Calculated properties

Compound; Symmetry; System; Functional; Remark; Result; lab value
Ru-Cu-Ag compound RuCuAg; I4mm; neutral ruthenium monovacancy, 27-atom cell; GGA-PBEsol; -; DOS within ~0.4 eV of EF 0.803 states/eV per atom; -
HfGeTe₄(110) slab; Cmc2₁; 3.8 Å film; GGA-PBE; -; calculated direct gap Eg,dir 1.234 eV; -
manganese aluminum lead germanide (Mn₂Al₂PbGe); P4mm; -; PBE+rVV10L; -; "DOS within ~0.4 eV of EF 0.545 states/eV per atom; spin polarisation near the Fermi level -44.65 %; largest local spin magnetic moment μ_spin 1.745 μB"; -
Al2O3; -; (0001) film, about 13 Å thick, with Ga for the outermost Al; LDA; -; E_vac − E_CBM 2.62 eV; -
scandium aluminum gallium sulfide (Sc₃AlGa₄S₁₂); R3; -; HSE; doubtful: it includes the strain energy of another functional's geometry; energy of mixing ΔE_mix (reference states: ScGaS₃ and AlGaS₃, both in space group R3c) 6.641 meV per atom; -
tin carbide (SnC); P6₃mc; nitrogen dopant on a carbon site (site 2 of 3), 1 in 18; GGA-PBEsol; doubtful; "total spin moment ms of the cell 0.244 μB; largest local spin magnetic moment μ_spin 0.023 μB"; -
LiSr2ReO6; I4/m; (100) surface, 11.0 Å film; GGA-PBEsol; -; ionisation energy 5.61 eV; -
thortveitite-type In₂Ge₂O₇; C2/m; -; vdW-DF2; doubtful: it includes the strain energy of another functional's geometry; formation energy per atom -1.53 eV atom⁻¹; -
magnesium cadmium zinc oxide (MgCd₂ZnO₄); Pm; -; GGA-PBEsol; -; "lattice parameter a 5.275 Å; lattice parameter b 3.409 Å; length of lattice vector c 6.130 Å"; -
BN; Fmm2; free-standing 2D crystal, 3 layers; r²SCAN; -; E_vac − E_CBM 1.55 eV; BN (cubic, F-43m): electron affinity -0.3 eV
HfSnSi2O8; I-4m2; -; GGA-PBEsol; -; formation energy per atom -2.76 eV atom⁻¹; -
lithium antimonide (Li₃Sb); Fm-3m; neutral lithium monovacancy (next to 4 Li and 4 Sb), 32-atom cell; PW91; doubtful; "total spin moment ms of the cell 0.001 μB; largest local spin magnetic moment μ_spin 0.000 μB"; -
2H-WTe₂; -; free-standing 2D crystal, 2 layers; HSE06@PBE; -; calculated band gap 1.36 eV; WTe2 (Pmn21): band gap 0.07 eV (nanostructure, 1 layer, micro-focus laser ARPES at 30-40 K)
TiSiC₂(11-20) slab; P6₃mc; 8.0 Å film; optB88-vdW; doubtful: it includes the strain energy of another functional's geometry; surface formation energy 2.03 J/m²; -
Sn₃S₂Se₄; P3m1; bismuth dopant on a tin site (site 2 of 3), 1 in 12; LDA; -; calculated energy of the lowest unoccupied state relative to the highest occupied state 0.000 eV; -
ordered Sc₀.₅In₀.₅N; P4/mmm; -; GGA-PBEsol; -; formation energy per atom -0.90 eV atom⁻¹; -